DFT results

Compound  Space group  Case  Functional  Remark  Result  experiment
cubic perovskite CaF3Tl  -  cell parameters taken from CsCaF3  PBEsol  without LO-TO splitting  maximum zone-center phonon frequency (no LO-TO splitting) 375 cm^-1  -
CdS5SeZn5  P3m1  -  PBE  -  elastic-constant Debye temperature T_D 303.3 K  -
AlN  -  -  LDA  -  average volume per atom 10.3 Å³ per atom  volume = 10.43 Å³/atom (diffraction)
Ba2SrHf3O9  P-3m1  -  SevenNet-l3i5 (machine-learned potential)  -  frequency of the lowest Γ-point optical mode (negative values denote imaginary frequencies) -45.22 cm^-1  -
ordered In0.2Ga0.6Al0.2N  R3m  -  GFN1-xTB (tight binding)  -  G_VRH 45.99 GPa; polycrystalline Young's modulus (Hill) 118.5 GPa; isotropic Poisson ratio (VRH) 0.289; Vickers hardness predicted by an empirical model 6.944 GPa; isotropic aggregate V_P 5.495 km s⁻¹; speed of sound (shear waves, polycrystal) 2.994 km s⁻¹  -
CuC2N2S2  P-1  +1% biaxial strain in the (010) plane  PBE+D3(BJ)  -  a-axis lattice constant 3.853 angstrom; cell length b 5.529 angstrom; lattice constant c 6.043 angstrom; ρ_calc 2.507 g cm⁻³; nearest-neighbor distance averaged over all atoms 1.408 angstrom; smallest first-neighbour distance of carbon 1.182 angstrom  CuC2N2S2 (triclinic chain structure, P-1): a = 3.916, b = 5.656, c = 6.068 Å (295 K, synchrotron powder XRD, on the paper's own axes); unstrained CuC2N2S2 (P-1): density = 2.356 g/cm³
ordered Cd0.5Zn0.5MnTe2  Cm  (001) in-plane biaxial strain of +2%  PBE  -  magnetization M 1.25 Bohr magnetons per atom  -
MoNb  Pm-3m  -  PET-OMat-S (machine-learned potential)  -  isotropic aggregate V_P 5.558 km s⁻¹; speed of sound (shear waves, polycrystal) 2.464 km s⁻¹; elastic-constant Debye temperature T_D 322.5 K  Nb0.5Mo0.5 (alloy, bcc, Im-3m): Debye temperature = 380 K (calorimetric)
O3PbSn  I4/m  -  PBEsol  -  calculated lowest direct band-gap energy E_dir 1.707 eV  O3PbSn (Fd-3m): band gap = 2.8 eV (powder, UV-vis diffuse reflectance)
MoO9W2  Cmmm  sheared by +1.5% between the [001] and [010] axes  PBEsol  -  E_strained − E_unstrained 0.608 meV/atom; shear stress 0.863 GPa  -
Mo2SeTe3  P3m1  -  HSE06@PBE  -  calculated electronic band gap 0.86 eV  -
Ta4NbCr3C4  Pm  -  PBEsol  -  average volume per atom 12.1 Å³ per atom  -
BaNi2O8P2  R-3  +1.5% biaxial (10-10) strain at constant perpendicular cell length  PBEsol  -  magnetization M 0.00 Bohr magnetons per atom  -
N5Ta3W2  Amm2  cell parameters taken from Ta3Nb2N5  LDA  -  density of states within about 0.2 eV of the Fermi energy 0.358 states/eV per atom  -
KSbSn  P63mc  -  r²SCAN  -  formation energy -0.43 eV atom⁻¹  -
Fe3Co2Ni  P4/mmm  -  PBEsol  -  calculated electronic band gap 0.00 eV  -
F3NiRb  Pm-3m  -  PBE  -  electron band mass 2.32 m₀  -
ordered Hf0.25Zr0.5Ti0.25O2  C222  +3% biaxial (001) strain at constant perpendicular cell length  LAK  -  electron band mass 1.16 m₀  -
NbSi2Zr  Pmc21  -  MACE-MPA-0 (machine-learned potential)  -  G_VRH 97.75 GPa; polycrystalline Young's modulus (Hill) 245.8 GPa  -
BaCaNb2O6  P4/mmm  -  MACE-MPA-0 (machine-learned potential)  -  bulk modulus B 170 GPa  -
AlAsGaN  Pmm2  -  PBEsol  -  formation energy -0.37 eV atom⁻¹  -
Al2Co3Ru3  P-6m2  -  r²SCAN  -  density of states within about 0.2 eV of the Fermi energy 1.167 states/eV per atom; spin polarization near the Fermi level -27.54 %; maximum local spin moment 1.683 μ_B  -
CaLaMn2O6  Fm-3m  -  PBEsol  -  formation energy -2.57 eV atom⁻¹  -
ordered AlP0.75As0.25  Amm2  -  r²SCAN+D4  -  average volume per atom 20.9 Å³ per atom  -
WSiC2  P3m1  -  AM05  -  average volume per atom 11.5 Å³ per atom  -
InGaSSe  -  sheet, -1% biaxial strain in its plane  PBEsol  -  E_vac − E_VBM 6.11 eV  -
ordered In0.25Sc0.75N  Pmm2  -  PBEsol0  -  calculated electronic band gap 3.00 eV  -
YNbCoAu  Amm2  -  r²SCAN  -  average volume per atom 18.8 Å³ per atom  -
InGaO3  Cm  -1.5% uniaxial strain along [010]  PBEsol  -  hole effective mass m_h* harmonically averaged over directions 2.857 m₀; E_strained − E_unstrained 1.685 meV/atom; tension-positive uniaxial stress -2.805 GPa  -
ordered W0.5Mo1.5Ta0.5Nb0.5  Cmm2  -  PET-OMat-S (machine-learned potential)  -  bulk modulus B 234 GPa  -
CCo3Fe3Ga2  P4mm  (001) in-plane biaxial strain of +0.5%  PBEsol  -  magnetization M 0.81 Bohr magnetons per atom  -
wurtzite MgO  P63mc  +0.8% uniaxial strain along [0001]  PBEsol  -  E_strained − E_unstrained 0.132 meV/atom; tension-positive uniaxial stress 0.401 GPa  -